At the r2SCAN level, Ta₂ScCsS₆ (#193) shows a theoretical E_g of 0.00 eV.
At the r2SCAN level, Al₃Ga₂PdCo₄ (#123) shows a theoretical E_g of 0.00 eV.
At the r2SCAN level, Zr₃AlGeSiSe₃ (#31) shows a theoretical E_g of 0.00 eV.
At the HSE06 level, BiKO₂ (#15) shows a theoretical E_g of 2.87 eV.
At the r2SCAN+U level, Y7HfGeW7O32 (P1) shows a theoretical E_g of 1.76 eV.
According to HSE06, CrZn₄N₄S (#82) has a theoretical E_g of 2.14 eV.
According to HSE06, TmTe₂ (#58) (remark: 4f levels left out) has a theoretical E_g of 0.67 eV.
In the lab, IrS2 (Pnma) shows an optical gap of 0.9 eV (300 K, direct). At the HSE06 level, IrS₂ (#62) shows a theoretical E_g of 1.12 eV.
At the HSE06 level, TaNaTe₂ (#11) shows a theoretical E_g of 0.00 eV.
According to HSE06+D3, InSiTe₃ (#162) has a theoretical E_g of 0.79 eV.
According to r2SCAN, WTiC₂ (#166) has a theoretical E_g of 0.00 eV.
As measured, Sr2SiS4 (P21/m) has an optical gap of 4.35 eV (roughly, the onset of absorption, at an unstated temperature, by diffuse reflectance, on a powder). According to GW (G0W0@r2SCAN), Sr₂SiS₄ (#11) has a theoretical E_g of 4.83 eV.
At the HSE06 level, Bi₂Sr₃Si₃S₁₂ (#230) shows a theoretical E_g of 2.17 eV.
At the HSE06 level, NbAlBa₂O₆ (#225) shows a theoretical E_g of 4.49 eV.
According to HSE06, Bi2SiO4 (Ccce) has a theoretical E_g of 2.00 eV.
According to r2SCAN, orthorhombic perovskite CoNdO₃ (remark: 4f levels left out) has a theoretical E_g of 0.78 eV.